{"formula": "Hf₃O₈Zr", "sg": "No. 115", "case": "biaxial ε_∥ = -2.4%, (001) plane", "xc": "LDA", "volume per atom [Å³/atom]": 10}
{"formula": "half-Heusler BiPtY", "xc": "PET-MAD-S 1.6+D3(BJ) (machine-learned potential)", "volume per atom [Å³/atom]": 25}
{"formula": "AlClO", "sg": "No. 59", "case": "-2% [100] uniaxial strain", "xc": "PBE+D3(BJ)", "volume per atom [Å³/atom]": 15, "observed": "unstrained AlClO (Pmmn): volume 16.71 Å³/atom (diffraction)"}
{"formula": "Al₂AsSb", "sg": "No. 156", "xc": "r2SCAN+D3(BJ)-ATM", "volume per atom [Å³/atom]": 26}